DFT results

EuPaIr2 [Pmmn] by r²SCAN → V/N 24 Å^3/atom
Sr2Ni(PO4)2 [P2_1/c, no. 14] by r2SCAN+U → V/N 13 Å^3/atom [experiment: volume 13.19 Å³/atom (298 K, diffraction)]